Computed values

## CaCrRh2 in P4/mmm, at 12 GPa
PBEsol+SOC results
DOS near E_F (about ±0.2 eV): 0.801 states/eV per atom
largest atomic spin magnetic moment: 1.679 Bohr magnetons
max. abs. orbital moment on a single atom: 0.025 Bohr magnetons

## AgCuIn in P-6m2, at 3 GPa
r2SCAN meta-GGA results
a-axis length: 4.567 Å
cell parameter along the c axis: 11.04 Å
density: 9.534 g/cm^3
average distance from each atom to its closest neighbor: 2.646 Å
shortest In nearest-neighbour distance: 2.637 Å
first-shell In bond distance (max.): 3.034 Å

## palmierite-type Ba3Nb2O8, at 3 GPa
GGA-PBEsol results
V/N: 16.3 A^3/atom
observed: Ba3Nb2O8 (R-3m) at ambient pressure: volume 17.29 Å³/atom (diffraction)

## Ag7Pb3 in C2/m
r2SCAN meta-GGA results
DOS near E_F (about ±0.2 eV): 0.306 states/eV per atom

## LiZn2ScO4 in Aem2
MACE-MPA-0 (machine-learned potential) results
bulk modulus K: 103 GPa

## Sc4PSeS2 in P2/m
r2SCAN meta-GGA results
DOS near E_F (about ±0.4 eV): 0.447 states/eV per atom

## Ba4Pt in Pm-3m, +1.5% biaxial strain in the (001) plane
optB88-vdW results
calculated bandgap: 0.00 eV

## MgHf4N5 in Immm
PET-MAD-S 1.6 (machine-learned potential) results
enthalpy of formation: -1.84 eV per atom

## Pb4MgSe4Te in R3m
GFN1-xTB (tight binding) results
softest optical mode frequency at q = 0 (negative if unstable): 37.32 1/cm

## ZrNbO4 in I-4m2
r2SCAN meta-GGA results
V/N: 13.8 A^3/atom

## Rb2TeSeS4 in P1, -2.4% uniaxial strain along [001]
HSE03+SOC results
calculated direct gap E_g,dir: 1.846 eV

## 4H-Ge in P63/mmc, +1.5% shear strain between [11-20] and [1-100]
r2SCAN meta-GGA results
average distance from each atom to its closest neighbor: 2.448 Å
shortest Ge nearest-neighbour distance: 2.448 Å
first-shell Ge bond distance (max.): 2.474 Å

## ordered Mo1.5W1.5Sn in R-3
HSE12 results
calculated bandgap: 0.00 eV

## Co2P2O7 in C2/m, spins parallel
HSE06 hybrid DFT results
largest atomic spin magnetic moment: 2.756 Bohr magnetons

## CrRhNi2 in F222, -1.2% biaxial strain in the (001) plane
GGA-PBEsol results
remark: doubtful: it relaxed to a cell whose proportions differ from the given one's by over 8%
DOS near E_F (about ±0.4 eV): 1.208 states/eV per atom
largest atomic spin magnetic moment: 1.346 Bohr magnetons
mean in-plane stress σ_∥ (positive = tensile): -4.550 GPa

## Rb2AuBr7 in I4/mmm
HSE06 hybrid DFT results
effective mass of electrons: 0.46 mₑ

## BaScAgSe3 in P2_1/m, +1.6% biaxial strain in the (001) plane
GGA-PBEsol results
V/N: 25.4 A^3/atom

## CsNaTlBi in R3m
r2SCAN meta-GGA results
m_h* (harmonic average over directions): 0.485 mₑ

## Zr2FeIr in P4/mmm, spins up-up-down
SCAN+rVV10 results
DOS near E_F (about ±0.4 eV): 0.637 states/eV per atom
spin polarisation of the electronic states near the Fermi level: 7.73 %
largest atomic spin magnetic moment: 1.663 Bohr magnetons

## Mn2Ni2Au in P4/mbm
OFR2 results
DOS near E_F (about ±0.2 eV): 0.719 states/eV per atom
spin polarisation of the electronic states near the Fermi level: 3.50 %
largest atomic spin magnetic moment: 3.408 Bohr magnetons

## CHCl3 in P63, at 3 GPa
r²SCAN+D3(BJ) results
V/N: 16.9 A^3/atom

## Co5Ag3 in Pmm2
PET-OMat-S (machine-learned potential) results
enthalpy of formation: 0.38 eV per atom

## Cs4Rb2SbP in P-6m2, on the lattice of Cs4K2SbP
GGA-PBEsol results
remark: doubtful: the gap is so narrow that the bands may be crossed or inverted
calculated bandgap: 0.08 eV

## Zr2MnZn in P4/mmm
HSE06 hybrid DFT results
enthalpy of formation: 0.21 eV per atom